First-principles data

Formula	Symmetry	Case	Method	Remark	Result	observed
orthorhombic potassium cadmium oxide K2CdO2	Pbcn	Ca_K, 1 out of 16	PET-MAD-S 1.6 (machine-learned potential)	-	energy of substitution -2.00 eV	-
Ag2BiO3	Pnn2	Au substituting for Ag (3-fold site), 1 in 8	GW (G0W0 from PBE)	doubtful	calculated widest band gap in the vicinity of the Fermi level 1.183 eV	Ag2BiO3 (Pnn2): optical gap = 1.25 eV (roughly, at an unstated temperature, by spectroscopic ellipsometry, on a polycrystal)
tetragonal RuPtNi3Al5 intermetallic	P4mm	-	PBEsol	-	bulk modulus K 187 GPa	-
monoclinic iron cobalt nickel boride FeCo2NiB4	Pm	C_B (site 3 of 4), 1 out of 16	PET-OMAD-S (machine-learned potential)	-	energy of substitution 2.04 eV	-
orthorhombic V6CrMo4In intermetallic	Imm2	-	r²SCAN	-	volume per atom 14.4 Å³/atom	-
trigonal Sr6RhPt intermetallic	P-31c	neutral V_Pt, 32-atom simulation cell, with respect to the elemental phases	PET-OMAD-S (machine-learned potential)	-	E_f 1.69 eV	-
trigonal rubidium potassium sodium arsenide RbK3Na2As2 (11-20)	P3m1	5.3 Å thin film	HLE16	-	ionization energy 2.34 eV	-
tetragonal ordered Ta0.8Nb0.2 (001)	I4/m	9.8 Å thin film	r2SCAN+SOC	doubtful: it includes the strain energy of another functional's geometry	γ_surf 2.64 J/m^2	-
FrTl2F7	Cmmm	neutral F interstitial, 30-atom cell, from the pure elements	r2SCAN+rVV10	doubtful: it includes the strain energy of another functional's geometry	E_f 0.53 eV	-
monoclinic In2Ag2S3Te	C2	As_Te, 12.5% As doping	HSE06	-	calculated widest band gap in the vicinity of the Fermi level 0.808 eV; calculated energy gap between occupied and unoccupied states 0.808 eV; total magnetization of the cell 1 μ_B; largest local spin magnetic moment μ_spin 0.380 μ_B	-
rhombohedral TiW6 intermetallic	R-3	(11-20) surface plane, 11.8 Å thin film	r²SCAN	-	electron work function 4.54 eV	-
monoclinic scandium iron carbide Sc2FeC2 (010)	C2/m	9.2 Å thin film	r2SCAN+rVV10	doubtful: it includes the strain energy of another functional's geometry	γ_surf 1.62 J/m^2	-
orthorhombic FeZn2 intermetallic	Cmcm	(001) surface plane, 10.5 Å thin film	PBEsol	-	γ_surf 1.47 J/m^2	-
FeCo2	C2/m	(110) surface, 10.2 Å film	HSE06	doubtful	spin polarization P close to the Fermi level -16.14 %	-
tetragonal titanium molybdenum silicide Ti5MoSi2	P-4m2	-	PET-MAD-S 1.6 (machine-learned potential)	-	formation energy -0.51 eV/atom	-
SbNbSe4	C2/m	sheet, 1 layer	PET-OMat-S (machine-learned potential)	doubtful: it includes the strain energy of another functional's geometry	formation energy -0.48 eV/atom	-